DFT results

crystal & space group & case & measured & method & remark & result \\
\hline
Cr2 Ru1 S5 & P$\bar{1}$, no. 2 & - & - & r2SCAN+rVV10 & - & largest atomic moment 2.63 μB; magnetisation 0.00 T; lead of parallel spins over the best other order -95 meV per magnetic atom \\
Co3 Ni4 Pt1 & P4/mmm, no. 123 & (201) surface plane & - & DFT-r2SCAN & - & work function 4.98 eV \\
Cu1 Si1 Zr2 & P2$_1$/m, no. 11 & - & - & DFT-r2SCAN & - & energy of formation -0.57 eV/atom \\
S5 Sc2 Ta1 & C2/m, no. 12 & - & - & r2SCAN+rVV10 & - & volume 20.7 Å³/atom \\
Ba1 I6 Ru1 & P$\bar{1}$, no. 2 & - & - & DFT-r2SCAN & - & net moment 0.00 μB/atom \\
Cs1 N2 V1 & Fd$\bar{3}$m, no. 227 & - & - & r2SCAN+rVV10 & - & shear modulus 51 GPa; Young's modulus 133 GPa \\
Mn1 Ta3 Ti4 & Im$\bar{3}$m, no. 229 & - & - & DFT-r2SCAN & - & energy of formation 0.09 eV/atom \\
MnRuAs & P4/nmm & - & MnRuAs (P-62m): volume = 14.76 Å³/atom (diffraction) & DFT-r2SCAN & - & volume 15.9 Å³/atom \\
In2 Se5 Zn2 & Pc, no. 7 & - & - & r2SCAN+rVV10 & - & density 5.48 g/cm³; energy above competing phases 10 meV/atom; cohesive energy 3.21 eV/atom \\
B1 Si2 Ta3 Zr3 & P$\bar{6}$2m, no. 189 & - & - & DFT-r2SCAN & - & density 9.62 g/cm³; energy above competing phases 87 meV/atom; cohesive energy 6.93 eV/atom; states at Fermi level 0.47 per eV per atom \\
Co1 Er1 Ge1 & P4/nmm, no. 129 & - & - & DFT-r2SCAN & 4f moments left out & net moment 0.00 μB/atom \\
Cu1 Ni4 Pd3 & P4/mmm, no. 123 & (104) surface plane & - & DFT-r2SCAN & - & work function 4.79 eV \\